At the r²SCAN level, ordered Ga0.5Al0.5P [#156] (pressure: 2 GPa) shows a volume of 19.9 Å³/atom.
At the PBE+D3(BJ) level, ordered MoS1.25Se0.75 [#156] (under biaxial strain of +2% in the (0001) plane) shows a volume of 18.8 Å³/atom.
According to PBE, RuCo5 [#10] has a volume of 11.5 Å³/atom.
According to PBE, hafnium nitride (HfN) [#194] (under biaxial strain of -3% in the (0001) plane) has a volume of 11.2 Å³/atom. As measured, unstrained HfN (Fm-3m) has a volume of 11.53 Å³/atom (diffraction).
At the MACE-MPA-0 (machine-learned potential) level, CaNiOS [#47] (remark: doubtful: it relaxed to a cell whose proportions differ from the given one's by over 8%) shows a volume of 17.0 Å³/atom.
At the MACE-MPA-0 (machine-learned potential) level, ordered K3Ta0.5Nb0.5O8 [#5] shows a volume of 16.4 Å³/atom.
According to PET-MAD-S 1.6 (machine-learned potential), K2Hg3Ge2S8 [C2] has a volume of 26.5 Å³/atom. When K2Hg3Ge2S8 (C2) is measured, the volume is 25.76 Å³/atom (293 K, diffraction).
At the rev-vdW-DF2 level, 2H-tungsten ditelluride shows a volume of 25.5 Å³/atom.
According to PBE+D3(BJ), beta-silicon nitride (under biaxial strain of +1.5% in the (11-20) plane) has a volume of 10.7 Å³/atom. Experiment gives unstrained Si3N4 (P63/m) a volume of 10.39 Å³/atom (200 K, diffraction).
According to PBE, rubidium oxide (Rb2O) [#166] has a volume of 34.6 Å³/atom. Measurements on Rb2O (Fm-3m) find a volume of 25.52 Å³/atom (diffraction).
At the PBE+U level, Na4Li2MnO4 [P42/nmc] shows a volume of 12.7 Å³/atom.
According to LAK, AlB2-type ScB2 [P6/mmm] has a volume of 10.2 Å³/atom. In experiments on it, the volume is 10.08 Å³/atom (diffraction).